Calculations on SnMo3 (P4/mmm) with PBEsol yield a volume per atom of 16 Å3/atom.
Calculations on Al2CuNiPt2Ti2 (P-4m2) (5 GPa) with PET-OMat-S (machine-learned potential) yield a volume per atom of 14 Å3/atom.
With HSE06, we obtain for NaCaCO3F (P-6m2) a volume per atom of 14 Å3/atom.
Calculations on tin(II) selenide (Fmm2) (3 GPa) with rVV10 yield a volume per atom of 28 Å3/atom. In the lab, SnSe (Fm-3m) at ambient pressure shows a volume of 27.27 Å³/atom (diffraction).
Calculations on CuFr2F5 (P4/mmm) with PBEsol (remark: doubtful) yield a volume per atom of 22 Å3/atom.
Calculations on ordered CdS0.25Se0.25Te0.5 (P-42m) with PET-OMAD-S (machine-learned potential) yield a volume per atom of 30 Å3/atom.
Calculations on O3-sodium cobalt oxide with LDA yield a volume per atom of 9 Å3/atom.
Calculations on In6PSb4As (C2) with PET-MAD-S 1.6 (machine-learned potential) yield a volume per atom of 32 Å3/atom.